Calculated properties

According to MACE-MPA-0 (machine-learned potential), Cu<sub>2</sub>MgO<sub>4</sub>Zn (Pm) has an incompressibility of 123 GPa.
At the GLLB-SC level, zinc-blende GaP (F-43m) (+2% biaxial strain in the (110) plane) shows an average electron effective mass of 0.21 m_0. Measurements on unstrained GaP (zincblende, F-43m) find an electron mass of 0.35 m_e (X minimum).
According to PBEsol, AlN<sub>3</sub>ScY (Imm2) (remark: doubtful: it includes the strain energy of another functional's geometry) has a formation enthalpy of -1.80 eV per atom.
At the LDA level, Al₄Te₂SeS (P3m1) (P = 8 GPa) (remark: without LO-TO splitting) shows a highest optical phonon frequency at Γ of 504 1/cm.
According to PBEsol, BaNb3O6 (R3m) (-0.5% uniaxial strain along [0001]) has a V/N of 12.1 Å3/atom. In the lab, unstrained BaNb3O6 (R3m) shows a volume of 13.19 Å³/atom (diffraction).
According to PBE, GeNbSiV (Pmmm) has a formation enthalpy of -0.19 eV per atom.
At the HSE06 level, Zn2SeS (P3m1) shows a calculated band gap E<sub>g</sub> of 2.71 eV.
At the r2SCAN level, galena (lead sulfide) (Fm-3m) (3 GPa) shows a direction-averaged hole mass m<sub>h</sub> (harmonic mean) of 0.125 m_0 and a melting temperature T<sub>m</sub> of 1669 K. In the lab, PbS (Fm-3m) at ambient pressure shows a melting point of 1118 °C. In the lab, PbS (halite, Fm-3m) at ambient pressure shows a hole mass of 0.1 m_e (density-of-states).
At the r2SCAN level, hexagonal hafnium diboride (uniaxial strain ε = -1.6% along [0001]) shows a mean strain normal to the load axis of 0.303 %.
At the PBEsol level, IrNi2Si6 (Immm) shows an electronic density of states near the Fermi level (within about 0.2 eV) of 0.158 states/eV per atom.
According to PBE, Cr4Tl13Sb4 (I-4m2) has an a of 9.589 angstrom and a lattice constant c of 13.35 angstrom.
At the HSE06@PBE level, In<sub>4</sub>STe<sub>3</sub> (Cmmm) ((001)-plane biaxial strain: +1.6%, cell clamped out of plane) shows a calculated band gap E<sub>g</sub> of 0.64 eV.
At the PET-OMat-S (machine-learned potential) level, N<sub>6</sub>Nb<sub>4</sub>TaTi (P3m1) shows a V/N of 10.8 Å3/atom.
According to PBE, Heusler Fe<sub>2</sub>SnV (remark: not the ground state; doubtful) has a calculated density of 8.701 g cm⁻³, an average nearest-neighbor distance of 2.593 angstrom, an a of 5.989 angstrom and a Fe-site bond length averaged over the 8 nearest neighbours of 2.593 angstrom. Measurements on Fe2SnV (Fm-3m) find a = 5.959 Å (diffraction).
At the PBE level, MoSiC2 (P3m1) (+2.4% biaxial strain in the (0001) plane) shows a V/N of 12.1 Å3/atom.
According to PBE, FeGe<sub>4</sub>Mn (I422) has an electronic density of states near the Fermi level (within about 0.2 eV) of 0.532 states/eV per atom, a DOS spin polarization near E<sub>F</sub> of -23.84 % and a maximum site-projected spin moment of 1.379 Bohr magnetons.
At the LDA level, As<sub>3</sub>Mg<sub>6</sub>P (R-3m) shows an average electron effective mass of 0.09 m_0.
At the HSE06 level, CrLiS<sub>2</sub> (C2/m) (biaxially strained by +1.6% in the (001) plane) shows a calculated band gap E<sub>g</sub> of 2.19 eV.
According to PBEsol, BaY2MnO5 (Immm) (+1.6% uniaxial strain along [100], other dimensions held) has a net magnetic moment μ of 0.46 μ_B/atom.
According to PBE, a 2D slab of Bi<sub>2</sub>SbScSe<sub>2</sub>Te<sub>4</sub> (+6% equibiaxial in-plane strain) has an average electron effective mass of 0.22 m_0.
According to PBE, RuCo4Si10 (C2/m) has a min. Si–1NN distance of 2.276 angstrom and a longest center-to-vertex distance in the Si coordination polyhedron of 2.856 angstrom.
At the optB88-vdW level, TaHfC (P3m1) shows an electronic density of states near the Fermi level (within about 0.2 eV) of 0.929 states/eV per atom and an average Fermi velocity of 3.019 10⁵ m/s.
At the PBE level, L12 FePt<sub>3</sub> (remark: not the ground state; without LO-TO splitting) shows a highest optical phonon frequency at Γ of 182 1/cm.
At the PBEsol level, SnCd4SeTe4 (R3m) shows a calculated density of 7.183 g cm⁻³, an average nearest-neighbor distance of 2.959 angstrom, an a of 4.226 angstrom, a lattice constant c of 51.92 angstrom and a Cd-site bond length averaged over the 6 nearest neighbours of 2.974 angstrom.
At the LDA level, hexagonal yttrium oxide (P-3m1) shows an ε<sub>∞</sub> (isotropic average) of 4.483. Measurements on Y2O3 (Ia-3) find an electronic permittivity of 3.7 (square of refractive index).
At the rev-vdW-DF2 level, AsClInSc (R3m) (4 GPa) shows a direction-averaged hole mass m<sub>h</sub> (harmonic mean) of 1.041 m_0.
According to LDA+U, CaPbC2O6 (R-3) has a V/N of 12.8 Å3/atom.
According to PET-OMat-S (machine-learned potential), akimotoite (magnesium metasilicate) has a V/N of 9.1 Å3/atom. In the lab, it shows a volume of 8.75 Å³/atom (diffraction).
At the PBE level, CaCdIn<sub>10</sub> (P6/mmm) shows a calculated density of 5.986 g cm⁻³, an average nearest-neighbor distance of 3.239 angstrom, an a of 6.258 angstrom, a lattice constant c of 10.64 angstrom and an average distance from the In site to the atoms in its nearest-neighbour shell of 3.187 angstrom.
According to PET-MAD-S 1.6 (machine-learned potential), Na2KS3 (Amm2) has a V/N of 25.1 Å3/atom.
At the PBE level, Ni<sub>3</sub>PdSi<sub>2</sub> (P-3m1) shows a formation enthalpy of -0.50 eV per atom.
At the PET-OMat-S (machine-learned potential) level, zinc metasilicate (Ibam) (uniaxial strain ε = -1.2% along [001]) shows a V/N of 14.4 Å3/atom. In experiments on unstrained ZnSiO3 (C2/c), the volume is 11.05 Å³/atom (diffraction).